First-principles data

NbMoSe4 (space group Cm) (+1.5% [100] uniaxial strain) was studied in r²SCAN+D3(BJ), where its theoretical bandgap equals 0.0 eV.

TaWMoN3 (space group P3m1) (ε_biax = +2% in the (0001) plane, all other strains zero) was studied in r2SCAN meta-GGA, where its density of states N(E) averaged over approximately E_F ± 0.2 eV equals 0.492 states/eV per atom.

Pb3Ge2Si (space group P3m1) (1.5 GPa) was studied in PBE+D3(BJ), where its density of states N(E) averaged over approximately E_F ± 0.2 eV equals 0.138 states/eV per atom.

Within DFT (PBE), CSiO4 (space group I-4) is found to have a ΔH_f of -1.8 eV/atom.

Within DFT (PBE), Cu2In5 (space group I4/mmm) (8 GPa) is found to have a volume per atom of 19 Å^3/atom.

Fe8Co7Pt (space group P4/mmm) was studied in EAM (force field), where its lowest optical-branch frequency at the BZ center (negative for an imaginary mode) equals 50.45 cm-1.

Within DFT-LDA, HfSiC2 (space group P3m1) is found to have a m_e* of 0.70 mₑ.

Within DFT (PBE), an ultrathin sheet of GeS (strained -0.5% along both in-plane axes) is found to have an E_vac − E_VBM of 5.0 eV.

HfZr5Au2Ag (space group Fmm2) (+3% isotropic strain within the (001) plane) was studied in r2SCAN meta-GGA, where its lattice constant a equals 4.769 Å, its unit-cell edge length b equals 14.28 Å, its c lattice constant equals 11.31 Å, its D_calc equals 9.801 g/cm^3, its average nearest-neighbour interatomic distance equals 2.956 Å and its shortest Ag nearest-neighbour distance equals 2.967 Å.

Within DFT (PBE), BaHfS3 (space group I4/mcm) is found to have a theoretical bandgap of 1.3 eV.

Within DFT (PBE), Be2YN2Cl (space group P-6m2) is found to have a D_calc of 3.965 g/cm^3, an average nearest-neighbour interatomic distance of 2.013 Å, a lattice constant a of 3.125 Å, a c lattice constant of 8.435 Å and an Y-site bond length averaged over the 6 nearest neighbours of 2.376 Å.

VCo4Si10 (space group I4/mmm) was studied in MACE-MPA-0 (machine-learned potential), where its lowest optical-branch frequency at the BZ center (negative for an imaginary mode) equals 96.82 cm-1.

ordered LiMg0.5Hg0.5 (space group Fm-3m) was studied in DFT (PBEsol), where its ΔH_f equals -0.5 eV/atom.

Within SCAN, LuDyFe4 (space group F-43m) (-1.2% isotropic strain within the (001) plane) is found to have a total magnetic moment per atom of 0.5 μB per atom.

Within DFT-LDA, W is found to have a volume per atom of 15 Å^3/atom. As measured, W (Im-3m) has a volume of 15.85 Å³/atom (diffraction).

Within PET-OMAD-S (machine-learned potential), MgCdZn2Te4 (space group Pm) is found to have a ΔH_f of -0.5 eV/atom.

TiWO5 (space group C2) was studied in r2SCAN meta-GGA, where its ΔH_f equals -2.7 eV/atom.

TiB (space group Pnma) was studied in MS2, where its density of states N(E) averaged over approximately E_F ± 0.2 eV equals 0.448 states/eV per atom.

Within DFT (PBE), A15 Ta3Au (space group Pm-3n) is found to have a lattice constant a of 5.239 Å, a D_calc of 17.09 g/cm^3 and an average nearest-neighbour interatomic distance of 2.697 Å. Experiment gives Ta3Au (Pm-3n) a = 5.222 Å (Cr3Si type).

ZrWAl6 (space group C2/m) (+1% isotropic strain within the (001) plane) was studied in DFT (PBEsol), where its longest W bond length in the first coordination shell equals 2.913 Å and its lattice strain perpendicular to the (001) planes equals -0.651 %.

ReFePt2 (space group Pmmm) (constrained to the MnFePt2 lattice) was studied in DFT (PBEsol), where its theoretical bandgap equals 0.0 eV.

Within HSE06 hybrid DFT, wurtzite InN (space group P63mc) is found to have a theoretical bandgap of 0.6 eV. As measured, InN (P63mc) has a band gap of 0.7 eV (300 K, direct).

Within LAK, Au2PbCO (space group Amm2) (remark: doubtful: it includes the strain energy of another functional's geometry) is found to have a ΔH_f of 0.5 eV/atom.

Within DFT (PBEsol), Sc2GaAlO6 (space group R3) is found to have a m_e* of 0.70 mₑ.

Within PBE+D3(BJ), a sheet of GaS (on the lattice of GaSe) is found to have an E_vac − E_VBM of 6.1 eV.

Within DFT (PBE), FeAlNP (space group P3m1) (remark: not the ground state) is found to have a D_calc of 3.550 g/cm^3, an average nearest-neighbour interatomic distance of 2.020 Å, a lattice constant a of 3.392 Å, a c lattice constant of 6.000 Å and a P-site bond length averaged over the 4 nearest neighbours of 2.334 Å.

KLiTaNbO6 (space group C2) was studied in optB88-vdW (remark: doubtful), where its m_e* equals 2.63 mₑ.

In2GaAuSb4 (space group R3m) was studied in DFT (PBE), where its density of states N(E) averaged over approximately E_F ± 0.2 eV equals 0.470 states/eV per atom.

Within PBE+D3, ZnGePAs (space group P3m1) is found to have a volume per atom of 22 Å^3/atom.

Within DFT (PBEsol), AgI (space group Fm-3m) (-0.8% biaxial strain in the (001) plane) is found to have a theoretical E_g (direct) of 2.477 eV. In experiments on unstrained AgI (wurtzite, P63mc), the band gap is 2.8 eV (300 K).

Within DFT (PBEsol), an ultrathin sheet of BSb is found to have an average two-dimensional elastic modulus E_2D of 89.58 N/m.

BaSrHf2O6 (space group P4/mmm) was studied in DFT (PBE), where its m_e* equals 0.49 mₑ.